Calculated properties

CSiO4 in R-3m, No. 166, under 8 GPa
functional: DFT-PBE
lattice constant a: 4.797 Å
lattice constant c: 24.02 Å
density: 2.166 g/cm3
average distance from each atom to its closest neighbor: 1.445 Å

Pb2CdV2O8 in P2_1/m, No. 11
functional: PBE+U
lattice constant a: 7.490 Å
length of lattice vector b: 6.800 Å
lattice constant c: 9.301 Å
lattice parameter β (conventional cell): 113.1 °

PtNi3GeSi3 in Pm, at 9 GPa
functional: DFT-PBEsol
lattice constant a: 5.177 Å
length of lattice vector b: 3.398 Å
lattice constant c: 5.630 Å
density: 8.853 g/cm3
average distance from each atom to its closest neighbor: 2.291 Å
minimum distance from Pt to its nearest neighbors: 2.345 Å

NbW4 in Fmmm
functional: DFT-PBEsol
lattice constant a: 3.168 Å
length of lattice vector b: 4.485 Å
lattice constant c: 22.53 Å
density: 17.19 g/cm3
average distance from each atom to its closest neighbor: 2.727 Å

LaMnAu2 in P4/mmm, No. 123, +2% equibiaxial strain in (001)
functional: DFT-PBEsol
lattice constant a: 3.399 Å
lattice constant c: 7.073 Å
density: 11.95 g/cm3
average distance from each atom to its closest neighbor: 2.893 Å
minimum distance from Mn to its nearest neighbors: 2.788 Å
longest Mn–X distance (X = first-shell neighbor): 2.788 Å

CoNiSi4 in C2/m, No. 12, -1.6% equibiaxial strain in (001)
functional: DFT-PBEsol
lattice constant a: 12.31 Å
length of lattice vector b: 3.709 Å
lattice constant c: 6.623 Å
density: 5.115 g/cm3
average distance from each atom to its closest neighbor: 2.281 Å
minimum distance from Ni to its nearest neighbors: 2.289 Å

ordered NbAs0.5P0.5 in Pc, No. 7, -1.5% equibiaxial strain in (001)
functional: DFT-PBE
lattice constant a: 4.751 Å
length of lattice vector b: 4.750 Å
lattice constant c: 6.341 Å
density: 7.301 g/cm3
average distance from each atom to its closest neighbor: 2.552 Å
minimum distance from As to its nearest neighbors: 2.565 Å

ordered Hf0.75Zr0.25Se2 in C2/m, No. 12, -2% equibiaxial strain in (100)
functional: r²SCAN+D3(BJ)
lattice constant a: 12.49 Å
length of lattice vector b: 7.361 Å
lattice constant c: 6.370 Å
density: 7.137 g/cm3
average distance from each atom to its closest neighbor: 2.649 Å
minimum distance from Hf to its nearest neighbors: 2.646 Å

Mg4Zn3O7 in Cm, No. 8, uniaxial strain ∥ [001]: +3%
functional: DFT-PBEsol
lattice constant a: 13.03 Å
length of lattice vector b: 2.983 Å
lattice constant c: 7.558 Å
density: 4.967 g/cm3
average distance from each atom to its closest neighbor: 2.116 Å
minimum distance from Mg to its nearest neighbors: 2.105 Å

anatase titanium(IV) oxide in I4_1/amd, No. 141, under 6 GPa
functional: DFT-PBEsol
lattice constant a: 3.758 Å
lattice constant c: 9.335 Å
density: 4.024 g/cm3
average distance from each atom to its closest neighbor: 1.915 Å
minimum distance from O to its nearest neighbors: 1.915 Å
longest O–X distance (X = first-shell neighbor): 1.966 Å
lab value: TiO2 (anatase, I41/amd) at ambient pressure: a = 3.784, c = 9.515 Å, density = 3.9 g/cm³ (theoretical density)

LaBiAl2O6 in R32, No. 155, -0.75% equibiaxial strain in (0001)
functional: DFT-PBE
lattice constant a: 5.372 Å
lattice constant c: 13.19 Å
density: 7.523 g/cm3
average distance from each atom to its closest neighbor: 2.019 Å
minimum distance from O to its nearest neighbors: 1.913 Å
longest O–X distance (X = first-shell neighbor): 1.924 Å

Mg2Fe9ZnO16 in C222, No. 21
functional: PBE+U
lattice constant a: 8.520 Å
length of lattice vector b: 8.567 Å
lattice constant c: 8.571 Å

P4S5 in P21/m, at 2 GPa
functional: r²SCAN+D3(BJ)
lattice constant a: 6.172 Å
length of lattice vector b: 10.42 Å
lattice constant c: 6.408 Å
density: 2.542 g/cm3
average distance from each atom to its closest neighbor: 2.099 Å
minimum distance from P to its nearest neighbors: 2.092 Å
lab value: P4S5 (β, P21/m) at ambient pressure: density = 2.26 g/cm³ (single crystal, X-ray density, X-ray diffraction)

AuBiAsBr in R3m, No. 160
functional: PBE+D3(BJ)
lattice constant a: 4.011 Å
lattice constant c: 26.50 Å
density: 7.568 g/cm3
average distance from each atom to its closest neighbor: 2.575 Å

Li2GeTeO6 in R3
functional: DFT-PBE
lattice constant a: 5.061 Å
lattice constant c: 13.24 Å
density: 5.259 g/cm3
average distance from each atom to its closest neighbor: 1.928 Å
minimum distance from Li to its nearest neighbors: 1.974 Å
longest Li–X distance (X = first-shell neighbor): 2.206 Å
lab value: a = 5.008, c = 14.342 Å (diffraction)

Co2Ni3Cu2 in Cm, No. 8
functional: DFT-PBEsol
lattice constant a: 8.198 Å
length of lattice vector b: 2.460 Å
lattice constant c: 7.427 Å
density: 9.385 g/cm3
average distance from each atom to its closest neighbor: 2.429 Å
lattice parameter β (conventional cell): 95.86 °

zinc silicon nitride in R3m, No. 160
functional: DFT-PBEsol
lattice constant a: 3.058 Å
lattice constant c: 15.49 Å
density: 4.822 g/cm3
average distance from each atom to its closest neighbor: 1.779 Å
minimum distance from N to its nearest neighbors: 1.654 Å
longest N–X distance (X = first-shell neighbor): 2.093 Å

MgCdSn2O6 in R3, No. 146
functional: DFT-PBE
lattice constant a: 5.455 Å
lattice constant c: 14.65 Å
density: 6.205 g/cm3
average distance from each atom to its closest neighbor: 2.094 Å

ordered Sc0.5In0.5N in C2/m, No. 12, +2% equibiaxial strain in (001)
functional: DFT-PBEsol
lattice constant a: 14.39 Å
length of lattice vector b: 3.313 Å
lattice constant c: 6.340 Å
density: 6.378 g/cm3
average distance from each atom to its closest neighbor: 2.266 Å
minimum distance from In to its nearest neighbors: 2.320 Å

HfZrTiN3 in P3m1, +1.5% biaxial strain in the (0001) plane
functional: DFT-PBEsol
lattice constant a: 3.183 Å
lattice constant c: 7.546 Å
density: 9.019 g/cm3
average distance from each atom to its closest neighbor: 2.204 Å
minimum distance from Ti to its nearest neighbors: 2.157 Å
longest Ti–X distance (X = first-shell neighbor): 2.204 Å

IrMoO5 in Amm2, No. 38
functional: DFT-PBEsol
lattice constant a: 3.753 Å
length of lattice vector b: 3.908 Å
lattice constant c: 12.34 Å
density: 6.754 g/cm3
average distance from each atom to its closest neighbor: 1.883 Å
minimum distance from O to its nearest neighbors: 1.777 Å

InGaAl2N4 in Cm, -2.4% uniaxial strain along [010]
functional: DFT-PBEsol
lattice constant a: 11.94 Å
length of lattice vector b: 3.148 Å
lattice constant c: 5.649 Å
density: 5.217 g/cm3
average distance from each atom to its closest neighbor: 1.921 Å
minimum distance from Ga to its nearest neighbors: 1.919 Å

Ga2AlAs3 in Imm2, +2% uniaxial strain along [010]
functional: DFT-PBEsol
lattice constant a: 4.026 Å
length of lattice vector b: 12.31 Å
lattice constant c: 5.627 Å
density: 4.660 g/cm3
average distance from each atom to its closest neighbor: 2.464 Å
minimum distance from As to its nearest neighbors: 2.459 Å

Gd3FeSi3 in C2/m
functional: PBE+U
lattice constant a: 10.73 Å
length of lattice vector b: 4.179 Å
lattice constant c: 13.70 Å
lattice parameter β (conventional cell): 111.6 °